DFT results

* hcp yttrium [P6₃/mmc, #194], +1.5% biaxial strain in the (0001) plane: PET-OMat-S (machine-learned potential) energy difference ΔE with respect to the unstrained lattice 2.938 meV/atom, mean in-plane normal stress in the tension-positive convention 0.973 GPa
* TaNbRu₂ [P4/mmm, #123]: PBEsol Debye temperature from elastic constants 353.4 K
* Ca₃PCl₃ perovskite, +3% biaxial strain in the (001) plane, other dimensions held: LDA calculated minimum direct band gap 1.654 eV
* C15 LaRh₂ [Fd-3m, #227]: r2SCAN theoretical density 10.22 g/cc, average nearest-neighbour interatomic distance 2.861 Å, a-axis lattice constant 7.651 Å, average La-site bond length (16 nearest neighbors) 3.207 Å [measured: a = 7.64 Å (C15 Cu2Mg type)]
* MgCd₂Te₃ [I-4m2, #119]: HSE06@PBE calculated electronic band gap 2.0 eV
* PbGe [F-43m, #216]: PBE (remark: without LO-TO splitting) ω_max(Γ) 170 cm-1
* elemental gallium-I, +5.4% shear strain between [010] and [001]: PBEsol λ 0.423, average distance an electron travels between collisions at room temperature 12.82 nm [measured: unstrained Ga (α, Cmce): electron–phonon coupling constant = 0.4 (by McMillan's formula, from measured Tc with mu* = 0.13)]
* NbMo [P4/nmm, #129], 4 + 4 superlattice: PBEsol bulk resistivity at room temperature 7 uOhm cm
* GaP (gallium monophosphide), at 2 GPa: PW91 electron effective mass m* 0.31 mₑ [measured: GaP (F-43m): electron mass = 0.25 m_e (n-type, cyclotron mass, B along [100], pulsed-field cyclotron resonance)]
* Cu₃La₂AlO₆ [C2/m, #12]: r2SCAN (remark: doubtful) electron effective mass m* 0.92 mₑ
* Ta₂Ag [P-3m1, #164]: PBEsol theoretical density 14.84 g/cc, average nearest-neighbour interatomic distance 2.611 Å, a-axis lattice constant 4.822 Å, cell length c 2.611 Å, average Ta-site bond length (14 nearest neighbors) 3.029 Å
* NaCl-type calcium monoselenide, -3% biaxial strain in the (001) plane: TASK m_h* (harmonic average over directions) 0.451 mₑ
* wurtzite GaN [P63mc], at 6 GPa: PBEsol average volume per atom 11 Å³/atom [measured: GaN (P63mc) at ambient pressure: volume = 11.52 Å³/atom (diffraction)]
* Zn₂TeSe [P-4m2, #115]: HSEsol calculated electronic band gap 1.9 eV [measured: ZnSe0.5Te0.5 (alloy, F-43m): band gap = 2.3 eV]
* tetragonal hafnium(II) hydride: r2SCAN phonon-induced electrical resistivity parallel to the basal plane at room temperature 13.11 uOhm cm, c-axis ρ_e-ph at room temperature 13.43 uOhm cm, λ 0.228, average distance an electron travels between collisions at room temperature 15.47 nm
* Heusler HfPd₂Al [Fm-3m, #225]: PET-OMAD-S (machine-learned potential) G_H 24.06 GPa, Young's modulus E in the Hill approximation 68.70 GPa, elastic tensor component C11 186.0 GPa, elastic tensor component C12 144.2 GPa, elastic tensor component C44 26.41 GPa, Poisson's ratio (Hill) 0.428